Task: estimate the DFT-LDA result for Al2GeSiO7 (Cm, monoclinic) (-1.5% (001) biaxial strain).
Answer: calculated band gap 3.60 eV

Task: estimate the HSE result for HfSc4GeSi2O14 (Cm, monoclinic).
Answer: calculated band gap 6.37 eV

Task: estimate the HSE result for a two-dimensional (2D) nanosheet of ScInSTe2 (in-plane εxx = εyy = +2%).
Answer: calculated band gap 1.02 eV

Q: What does GGA-PBE give for ordered Hf0.5Zr0.5Ge2SiO8 (C2/m, monoclinic) (-1.5% (001) biaxial strain)?
A: The calculated band gap is 1.89 eV.

Task: estimate the HSE06@PBE result for SnSiGe2O8 (Imm2).
Answer: calculated band gap 3.62 eV

Q: What does WC give for half-Heusler ScNiSb (F-43m)?
A: The calculated band gap is 0.27 eV.
When it is measured, the band gap is 0.38 eV (Arrhenius fit of resistivity).

Q: What does r²SCAN give for cubic SnTiO3 (Pm-3m)?
A: The calculated band gap is 1.28 eV.
In the lab, SnTiO3 (R-3) shows a band gap of 1.82 eV (powder, diffuse reflectance).

Task: estimate the HSE03 result for LiAlS2 (P3m1).
Answer: calculated band gap 2.36 eV